TiNbC<sub>2</sub> (space group P4/mmm) by r2SCAN => incompressibility 290 GPa
MgAl (space group R-3m) by PET-MAD-S 1.6 (machine-learned potential) (remark: without LO-TO splitting) => maximum zone-center phonon frequency (no LO-TO splitting) 313 cm⁻¹
Cd<sub>4</sub>N (space group Pm-3m) by r2SCAN+rVV10 => incompressibility 77 GPa
B2 NiMn (space group Pm-3m), P = 20 GPa by rSCAN => magnetic moment 2.26 μ_B/atom
ordered SrZr<sub>0.5</sub>Ti<sub>0.5</sub>O<sub>3</sub> (space group Amm2) by rigid-ion Morse (force field) (remark: doubtful) => G<sub>H</sub> 101.5 GPa, modulus of elasticity (Hill average) 255.1 GPa, C11 337.5 GPa, C12 87.90 GPa, C13 96.52 GPa, C33 335.9 GPa
AgAl<sub>7</sub> (space group P-6m2) by EAM (force field) => V/N 17.0 Å³ per atom
LiV2O4 (space group Fd-3m), started as Imma by PBEsol (remark: doubtful: it includes the strain energy of another functional's geometry) => formation energy per atom -2.33 eV atom⁻¹
BiVTe<sub>4</sub> (space group P-6m2) by LDA => magnetic moment 0.10 μ_B/atom
ordered Ba<sub>0.25</sub>Sr<sub>0.25</sub>Ca<sub>0.5</sub>TiO<sub>3</sub> (space group I4/mmm), under biaxial strain of +1% in the (001) plane by PBE => average electron effective mass 0.60 m0
TaAsO (space group P21/c) by PBE => ⟨d<sub>NN</sub>⟩ (As site, 4-fold coordination) 2.716 Å
LaNi<sub>2</sub>Si (space group R-3m), [0001], [11-20] shear strain component = +1.12% by PBEsol => calculated energy gap 0.00 eV
YGaP<sub>2</sub> (space group P3m1) by PET-OMat-S (machine-learned potential) (remark: without LO-TO splitting) => maximum zone-center phonon frequency (no LO-TO splitting) 332 cm⁻¹
Cd2HfZrO6 (space group P4/mmm), at 10 GPa by PBEsol => V/N 12.8 Å³ per atom
KNbO<sub>3</sub> (space group Pm-3m), under biaxial strain of -2% in the (001) plane by MACE-MPA-0 (machine-learned potential) => lowest Γ-point phonon frequency excluding acoustic modes (imaginary reported as negative) -250.5 cm⁻¹
ordered Zn<sub>0.5</sub>Cd<sub>0.5</sub>Bi<sub>2</sub>O<sub>6</sub> (space group Pm), under biaxial strain of -1.6% in the (100) plane by PBE => E<sub>strain</sub> 3.946 meV per atom, mean in-plane normal stress in the tension-positive convention -2.573 GPa
Ba<sub>2</sub>HfO<sub>4</sub> (space group I4/mmm), -3% [001] uniaxial strain by PBEsol => average strain perpendicular to the loading direction 0.749 %
TiAsCl (space group P3m1), under biaxial strain of -0.5% in the (0001) plane by LDA (remark: without LO-TO splitting) => maximum zone-center phonon frequency (no LO-TO splitting) 329 cm⁻¹
PbGe<sub>5</sub>C<sub>2</sub> (space group P3m1), P = 4 GPa by PBEsol => relative change in volume ΔV/V<sub>0</sub> -4.006 %
LuScAl<sub>2</sub>O<sub>6</sub> (space group R3) by PBE (remark: doubtful) => m<sub>h</sub>* (harmonic average over directions) 0.998 m0
Y<sub>3</sub>Sc<sub>4</sub>N<sub>7</sub> (space group C2/m) by PET-OMat-S (machine-learned potential) => V/N 12.9 Å³ per atom
Co<sub>3</sub>Ag (space group P-6m2) by LDA => density of states N(E) averaged over approximately E<sub>F</sub> ± 0.2 eV 0.958 states/eV per atom, Fermi-surface average of v<sub>F</sub> 2.892 10⁵ m/s, spin polarisation of the electronic states near the Fermi level -62.18 %, maximum local spin moment 1.596 μ_B
GaInAsSb (space group Pmm2), -1% uniaxial strain along [010] by PBE => calculated energy gap 0.00 eV
LuNaSSe (space group I41md), +1.5% uniaxial strain along [110], other dimensions held by PBE+D3 => average electron effective mass 0.37 m0
In2GaAlO6 (space group P-6m2) by vdW-DF-C09 => average electron effective mass 0.21 m0
Ga<sub>3</sub>AlN<sub>2</sub>AsP (space group Cm) by vdW-DF-cx (remark: doubtful) => density of states N(E) averaged over approximately E<sub>F</sub> ± 0.2 eV 0.083 states/eV per atom
Mg<sub>3</sub>Sn<sub>3</sub>S<sub>5</sub>Se (space group P3m1) by PBEsol => formation energy per atom -0.89 eV atom⁻¹
Sn<sub>2</sub>BiTaO<sub>6</sub> (space group R-3) by MACE-MPA-0 (machine-learned potential) => formation energy per atom -1.88 eV atom⁻¹
Sn3GeO8 (space group Cmmm) by r2SCAN => V/N 11.4 Å³ per atom
orthorhombic tridymite (SiO2) (space group C2221), +1.5% uniaxial strain along [010] by PBEsol => average electron effective mass 0.56 m0 [experiment: SiO2 (amorphous): electron mass = 0.5 m_e (film, tunnelling effective mass, thermally grown thin oxide, Fowler-Nordheim tunnelling)]
W<sub>3</sub>PtS<sub>5</sub>Se<sub>3</sub> (space group P3m1) by r2SCAN+D3(BJ) => V/N 19.1 Å³ per atom
CaAl<sub>2</sub> (space group I4/mmm) by PET-OMAD-S (machine-learned potential) => G<sub>H</sub> 19.63 GPa, modulus of elasticity (Hill average) 51.28 GPa, C11 52.93 GPa, C12 32.58 GPa, C13 41.10 GPa, C33 73.75 GPa [experiment: CaAl2 (Fd-3m): Young's modulus = 85.5 GPa (nanoindentation)]
PtMn<sub>3</sub> (space group Pm-3m) by MACE-MPA-0 (machine-learned potential) (remark: not the ground state) => G<sub>H</sub> 80.00 GPa, modulus of elasticity (Hill average) 199.8 GPa, C11 191.5 GPa, C12 103.3 GPa, C44 119.1 GPa, isotropic Poisson ratio (VRH) 0.249